{"formula": "SrZrO3", "sg": "Pnma", "case": "on the r2SCAN structure", "xc": "an optimally tuned hybrid with spin-orbit coupling", "calculated band gap [eV]": 6.04}
{"formula": "demicheleite-(I) (BiSI)", "sg": "Pnma, no. 62", "case": "geometry from r2SCAN plus rVV10 nonlocal correlation", "xc": "G0W0 from PBE", "calculated band gap [eV]": 2.50, "observed": "optical gap = 1.58 eV (light polarised E perpendicular to c)"}
{"formula": "CsTbCdSe3 (cesium terbium cadmium selenide)", "sg": "Cmcm, no. 63", "case": "geometry from r2SCAN plus rVV10 nonlocal correlation", "xc": "G0W0 from PBE", "remark": "4f levels left out", "calculated band gap [eV]": 3.40, "observed": "band gap = 2.6 eV (single crystal, (001) face)"}
{"formula": "B1 CaSe", "case": "geometry from r2SCAN plus rVV10 nonlocal correlation", "xc": "DD-r²SCANH with spin-orbit coupling", "calculated band gap [eV]": 3.48, "observed": "band gap = 3.85 eV (NaCl type, single crystal, 2 K, indirect, X conduction band to Gamma valence band)"}
{"formula": "wurtzite CdS", "sg": "P63mc", "xc": "GGA-PBEsol", "calculated band gap [eV]": 1.10, "observed": "band gap = 2.42 eV (bulk)"}
{"formula": "TiS3 (titanium sulfide)", "sg": "P2_1/m, no. 11", "case": "geometry from r2SCAN plus rVV10 nonlocal correlation", "xc": "DD-RSH-CAM", "calculated band gap [eV]": 1.18, "observed": "band gap = 1.07 eV (optical absorption)"}
{"formula": "wurtz-kesterite Li2ZnSnSe4", "case": "using the r²SCAN-relaxed structure", "xc": "HSE06 with spin-orbit coupling", "calculated band gap [eV]": 2.46, "observed": "band gap = 2.0 eV (monoclinic)"}
{"formula": "monoclinic LiBO2", "xc": "r²SCANh", "calculated band gap [eV]": 7.18, "observed": "optical gap = 7.56 eV (vacuum-UV transmission cutoff)"}
{"formula": "Ag2CrO4 (silver chromium oxide)", "sg": "Pnma, no. 62", "xc": "HSEsol", "calculated band gap [eV]": 2.67, "observed": "band gap = 1.75 eV (powder)"}
{"formula": "zircon-type LuVO4", "sg": "I4_1/amd, no. 141", "case": "using the r²SCAN-relaxed structure", "xc": "PBE0", "calculated band gap [eV]": 5.24, "observed": "band gap = 3.79 eV (normal-incidence reflectance maximum)"}
{"formula": "spinel CdCr2Se4", "sg": "Fd-3m", "case": "on the r2SCAN structure", "xc": "HSE06", "calculated band gap [eV]": 1.26, "observed": "optical gap = 1.32 eV (spinel, absorption edge)"}
{"formula": "CsCl-type TlBr", "sg": "Pm-3m", "case": "on the r2SCAN+rVV10 structure", "xc": "QSGW", "calculated band gap [eV]": 3.81, "observed": "band gap = 2.7 eV"}